DFT results

[PBE+SOC] B2 rhodium aluminide (Pm-3m): DOS near E_F (about ±0.2 eV) = 0.287 states/eV per atom, mean carrier speed at the Fermi energy = 5.402 10⁵ m/s
[SevenNet-0 (machine-learned potential)] SnSi2Ge3 (Imm2), biaxially strained by +1.2% in the (001) plane: cell volume per atom = 24.3 Å³/atom
[DFT-PBE] Tm4Fe7Ge6 (Im-3m): length of lattice vector a = 8.143 Å
[DFT (LDA)] VZn3 (Pm-3m), biaxially strained by -1.5% in the (001) plane: DOS near E_F (about ±0.2 eV) = 0.444 states/eV per atom, mean carrier speed at the Fermi energy = 3.854 10⁵ m/s, strain energy = 4.349 meV atom⁻¹, average in-plane normal stress (+ tensile, − compressive) = -3.751 GPa
[PBE+U] V3TlO7 (P21/m): formation energy from the elements = -2.19 eV atom⁻¹
[PET-OMat-S (machine-learned potential)] Hf3AlN (Cmcm), +1.5% biaxial strain in the (001) plane: cell volume per atom = 17.1 Å³/atom
[DFT-r2SCAN] B3 aluminum arsenide, under +2.25% shear between [110] and [001]: strain energy = 2.121 meV atom⁻¹, shear component of the stress tensor = 1.320 GPa
[DFT-PBE] Sr2MnReO6 (Fm-3m) (remark: doubtful: it includes the strain energy of another functional's geometry): formation energy from the elements = -2.18 eV atom⁻¹
[DFT-r2SCAN] Ta2Se5 (C2/m): cell volume per atom = 34.4 Å³/atom
[PET-OMat-S (machine-learned potential)] InGa2Al2N5 (Cm), +0.8% uniaxial strain along [001]: cell volume per atom = 12.1 Å³/atom
[MACE-MPA-0 (machine-learned potential)] HfFe5Sn2Ge2 (Cm): Voigt–Reuss–Hill shear modulus = 38.64 GPa, isotropic Young's modulus in the Voigt–Reuss–Hill (VRH) scheme = 100.3 GPa
[DFT-PBEsol] Ti2NbMo3 (Cmmm), biaxially strained by +1.2% in the (001) plane: maximum first-shell bond length around titanium = 3.206 Å, out-of-plane strain ε_⊥ for the (001) orientation = -1.363 %
[HSE06@PBE] CaZn2P2 (P-3m1): computed E_g = 1.57 eV
[DFT-r2SCAN] CoPtPAs (Pmm2): cell volume per atom = 14.7 Å³/atom
[SevenNet-l3i5 (machine-learned potential)] cadmium metastannate (Cm) (remark: without LO-TO splitting): highest Γ-point phonon frequency = 614 cm-1
[SevenNet-l3i5 (machine-learned potential)] ordered Ba0.5Ca0.5FeO3 (P4/mmm): cell volume per atom = 12.2 Å³/atom
[SevenNet-l3i5 (machine-learned potential)] NaLiY2Se4 (Cm): Voigt–Reuss–Hill shear modulus = 22.73 GPa, isotropic Young's modulus in the Voigt–Reuss–Hill (VRH) scheme = 57.08 GPa, ν_H = 0.256, polycrystalline longitudinal sound velocity = 3.966 km/s, transverse acoustic velocity v_T in polycrystalline form = 2.273 km/s, Debye characteristic temperature from elastic data = 258.1 K
[PW91] SrY2SnO6 (R32) (remark: doubtful): reciprocal of the direction-averaged inverse hole effective mass = 2.435 m_0
[RPBE] Cs2ZrF4Br2 (P4/mmm): density of states at the Fermi level = 0.440 states/eV per atom
[DFT-PBEsol] PbCaF4 (R-3m): formation energy from the elements = -3.14 eV atom⁻¹
[DFT-PBEsol] rutile titanium dioxide: computed E_g = 1.81 eV [observed: band gap = 3.03 eV (rutile, bulk)]
[SevenNet-0 (machine-learned potential)] Mn6CuZnN2 (P4/mmm): lowest optical-branch frequency at the BZ center (negative for an imaginary mode) = 53.04 cm-1
[PET-OMAD-S (machine-learned potential)] wurtzite cadmium oxide: bulk modulus K = 102 GPa [observed: CdO (Fm-3m): bulk modulus = 150 GPa (powder, high-pressure X-ray diffraction)]
[PET-OMat-S (machine-learned potential)] ordered Si0.25Ge0.75O2 (Immm), -3% (001) biaxial strain, out-of-plane dimension fixed: strain energy = 38.02 meV atom⁻¹, average in-plane normal stress (+ tensile, − compressive) = -23.48 GPa
[DFT-PBE] C15 TaV2: cell volume per atom = 15.2 Å³/atom [observed: volume = 15.29 Å³/atom (diffraction)]
[CHGNet 0.3.0 (machine-learned potential)] SnSi3Ge4 (Amm2), -1% biaxial strain in the (001) plane: lowest optical-branch frequency at the BZ center (negative for an imaginary mode) = 27.25 cm-1
[DFT (LDA)] Sn5GeSi4 (Imm2): Voigt–Reuss–Hill shear modulus = 38.91 GPa, isotropic Young's modulus in the Voigt–Reuss–Hill (VRH) scheme = 96.83 GPa, ν_H = 0.244, H_V (empirical estimate) = 5.876 GPa, polycrystalline longitudinal sound velocity = 4.858 km/s
[PET-OMat-S (machine-learned potential)] Sr2PdO3 (Immm), +2.4% biaxial strain in the (001) plane (remark: without LO-TO splitting): highest Γ-point phonon frequency = 530 cm-1
[rev-vdW-DF2] GeS (Cmcm): density = 4.308 g/cm^3, mean nearest-neighbour (NN) spacing = 2.387 Å, length of lattice vector a = 3.867 Å, unit cell dimension b = 10.80 Å, unit cell dimension c = 3.866 Å, d_min(Ge–any atom) = 2.387 Å [observed: GeS (amorphous): density = 3.31 g/cm³ (red-brown form, specific gravity)]
[DFT (LDA)] In4PAsSb2 (P3m1): cell volume per atom = 30.1 Å³/atom
[DFT-PBE] FeNiB2 (Imma), biaxially strained by +4.5% in the (001) plane: net magnetization = 0.22 μB/atom
[DFT-PBEsol] Ga2AlAs3 (Imm2), -1% biaxial strain in the (001) plane (remark: without LO-TO splitting): highest Γ-point phonon frequency = 362 cm-1